According to r2SCAN, Ca2Fe3Al9 in C2/c has a field gradient Vzz (Ca) of -0.76 ×10²¹ V/m², a field gradient's asymmetry (Ca) of 0.56, a quadrupole coupling size (Ca) of 0.750 MHz and a highest NQR line (Ca) of 0.155 MHz.
According to r2SCAN, Ba2SrV2O8 in R-3m has an elastic constant (C11) of 114 GPa, an elastic constant (C12) of 54.0 GPa, an elastic constant (C13) of 59.8 GPa, an elastic constant (C33) of 175 GPa, an elastic constant (C44) of 33.1 GPa and an elastic constant (C14) of -2.6 GPa.
At the r2SCAN level, NaErP2S6 in P-1 shows a mean Bader charge (Na) of 0.89 e, a mean Bader charge (Er) of 2.00 e, a mean Bader charge (P) of 1.38 e and a mean Bader charge (S) of -0.94 e.
At the r2SCAN level, Yb2O2(SO4) in C2/c shows an electrons per atom (filled shells, O 2p) of 4.9 and a band centre from the valence band top (filled shells, O 2p) of -3.37 eV.
According to r2SCAN, Pt2Zn3In2 in P6_3/mmc has a nearest neighbours (Pt–Zn) of 2.51 Å, a nearest neighbours (Zn–Zn) of 2.53 Å and a nearest neighbours (Pt–In) of 2.75 Å.
At the r²SCAN+U level, BiCrUO6 in P-31c shows a volume of 13.8 Å³ per atom.
At the r2SCAN level, CaLa2Au3 in P4/mmm shows a mean Bader charge (Ca) of 1.40 e, a mean Bader charge (La) of 1.50 e and a mean Bader charge (Au) of -1.47 e.
At the r²SCAN+U level, beta-BaV2(P2O7)2 shows a bulk modulus of 56 GPa.
According to r²SCAN+U, MgTi23O40 in Cm has an elastic constant (C44) of 72.6 GPa, an elastic constant (C55) of 55.5 GPa, an elastic constant (C66) of 79.1 GPa, an elastic constant (C15) of 14.5 GPa, an elastic constant (C25) of -8.6 GPa and an elastic constant (C35) of -17.2 GPa.
At the r²SCAN+rVV10 level, TlAcS2 in R-3m shows an electron mass (in the ab plane) of 0.79 m_e and an electron mass (along c) of 1.4 m_e.
According to r2SCAN, La2AlSn in P2_1/m has an elastic constant (C11) of 105 GPa, an elastic constant (C12) of 26.1 GPa, an elastic constant (C13) of 38.3 GPa, an elastic constant (C22) of 106 GPa, an elastic constant (C23) of 34.4 GPa and an elastic constant (C33) of 89.2 GPa.
At the r²SCAN + spin-orbit coupling level, Cs2RbK3Br6 in C2/m shows a r2SCAN gap with the coupling of 4.84 eV.
According to r2SCAN, AgInW2O8 in P2/c has a bulk over shear modulus of 2.88, a longitudinal sound speed of 4.55 km/s, a transverse sound speed of 2.22 km/s, a mean sound speed of 2.49 km/s, a Debye temperature of 319 K and a minimum lattice thermal conductivity of 0.92 W/(m K).
At the r²SCAN+U level, Tl4PuO5 in I4/m shows a largest spin moment within a sphere of 2.10 μB.
According to r²SCAN shifted to the HSE06 gap, InTa2F11 in Ibam has a refractive index at long wavelengths of 1.57, an electronic permittivity of 2.46, a refractive index at 589 nm of 1.59, a birefringence at long wavelengths of 0.045, a birefringence at 589 nm of 0.051 and a Abbe number of 29.
According to r2SCAN, MgPd4Pt3 in C2/m has a resistivity times mean free path along worst axis of 12.9 ×10⁻¹⁶ Ω m².
According to r²SCAN+U, Li5TiCl8 in Cmmm has a mean electron effective mass of 31.00 electron masses.
According to r²SCAN+rVV10, La3P2Se in Immm has a permittivity at 633 nm (ε1) of 8.9 and a permittivity at 633 nm (ε2) of 3.1.
According to r2SCAN, Ti2WRh9 in P4/mmm has a plasma frequency of 5.35 eV, a rms Fermi velocity of 5.33 ×10⁵ m/s, a resistivity times mean free path of 9.65 ×10⁻¹⁶ Ω m², a lowest plasma frequency of 5.07 eV, a highest plasma frequency of 5.48 eV and a resistivity times mean free path along best axis of 8.97 ×10⁻¹⁶ Ω m².
According to r²SCAN+rVV10, K3Ag3MgBr8 in R-3m has a distance to the next valence band of 0.00 eV.
At the r2SCAN level, β-SbO2 in C2/c shows an elastic constant (C11) of 271 GPa, an elastic constant (C12) of 54.5 GPa, an elastic constant (C13) of 53.6 GPa, an elastic constant (C22) of 195 GPa, an elastic constant (C23) of 67.2 GPa and an elastic constant (C33) of 180 GPa.
At the r2SCAN level, Ca8Y in I4/mmm shows a nearest neighbours (Ca–Ca) of 3.82 Å and a nearest neighbours (Ca–Y) of 3.85 Å.
At the r2SCAN level, Dy2O2S in P-3m1 shows a formation energy of -3.56 eV per atom. In the lab, it shows a formation enthalpy of -3.653 eV/atom (powder, average of compiled experimental values).
At the r2SCAN level, PdSeO3 in Pnma shows an energy above hull of 20 meV/atom, a cohesive energy of 3.69 eV/atom and a density of 5.58 g/cm³.